Simulation summary

Compound	Space group	System	measured	Theory	Remark	Result
elemental barium-I	-	-	shear modulus = 4.8 GPa (bcc (A2), 298 K), Young's modulus = 12.7 GPa (bcc), C11 = 12.6 GPa (single crystal), C12 = 8 GPa (single crystal), C44 = 9.5 GPa (single crystal)	r²SCAN	-	electronic density of states near the Fermi level (within about 0.4 eV) 1.423 states/eV per atom; isotropic shear modulus μ (Hill approximation) 6.14 GPa; Hill Young's modulus EH 14.89 GPa; elastic stiffness coefficient c11 13.00 GPa; elastic stiffness coefficient c12 6.43 GPa; elastic stiffness coefficient c44 9.33 GPa
orthorhombic C4Ge3Si7	#44	biaxially strained by -3.6% in the (001) plane	-	LAK	-	electronic density of states near the Fermi level (within about 0.4 eV) 0.157 states/eV per atom
HfZrTi2Se8	Pmm2	+2% biaxial strain in the (001) plane, other dimensions held	-	r²SCAN	doubtful: the average over energy may be far from the value at the Fermi level itself, and can even change the other way	electronic density of states near the Fermi level (within about 0.4 eV) 0.222 states/eV per atom
monoclinic Cu5In3O4	#8	P = 3 GPa	-	r²SCAN	doubtful	electronic density of states near the Fermi level (within about 0.4 eV) 0.173 states/eV per atom
tetragonal chromium(III) nitride	#139	(001) biaxial strain, ε∥ = -4.5%, ε⊥ = 0	unstrained CrN (orthorhombic antiferromagnetic, Pnma): ordered moment = 2.36 μB (for Cr, neutron diffraction)	DFT-LDA	-	electronic density of states near the Fermi level (within about 0.4 eV) 0.764 states/eV per atom; largest atomic spin magnetic moment 1.950 Bohr magnetons
orthorhombic Mo3ReSe8	#44	-	-	GGA-PBEsol	-	electronic density of states near the Fermi level (within about 0.4 eV) 0.249 states/eV per atom
hexagonal AlC3Ta4	#194	biaxially strained by -1.2% in the (0001) plane	-	GGA-PBEsol	-	electronic density of states near the Fermi level (within about 0.4 eV) 0.293 states/eV per atom; E(ε) − E(0) 6.056 meV per atom; average in-plane stress (tensile positive) -6.352 GPa
tetragonal IrO6Sr2Ti	#87	-	-	PBE+U	doubtful: the average over energy may be far from the value at the Fermi level itself, and can even change the other way	electronic density of states near the Fermi level (within about 0.4 eV) 0.358 states/eV per atom
B2 NiZn	-	-	-	DFT-LDA	-	electronic density of states near the Fermi level (within about 0.4 eV) 0.495 states/eV per atom
hexagonal Pt6Si6Zr	#191	-	-	GGA-PBEsol	-	electronic density of states near the Fermi level (within about 0.4 eV) 0.488 states/eV per atom
HfTiCu2Ge2	Cmmm	-	-	r²SCAN	-	electronic density of states near the Fermi level (within about 0.4 eV) 0.340 states/eV per atom
orthorhombic CoFeMn2Ni12	#47	-	-	GGA-PBEsol	-	electronic density of states near the Fermi level (within about 0.4 eV) 1.056 states/eV per atom; spin polarization P close to the Fermi level -35.15 %; largest atomic spin magnetic moment 3.235 Bohr magnetons
Co2Si	Pnma	spins ferromagnetic	-	GGA-PBE	-	electronic density of states near the Fermi level (within about 0.4 eV) 0.978 states/eV per atom; spin polarization P close to the Fermi level -8.29 %; largest atomic spin magnetic moment 0.412 Bohr magnetons
hexagonal N6Ta5	#193	-	-	rev-vdW-DF2	doubtful	electronic density of states near the Fermi level (within about 0.4 eV) 0.279 states/eV per atom
orthorhombic Li7Sn2	#65	+1.5% [010] uniaxial strain, lateral dimensions fixed	-	DFT-LDA	-	electronic density of states near the Fermi level (within about 0.4 eV) 0.168 states/eV per atom
C2SnTi3 MAX phase	#194	-	-	GGA-PBE	-	electronic density of states near the Fermi level (within about 0.4 eV) 0.345 states/eV per atom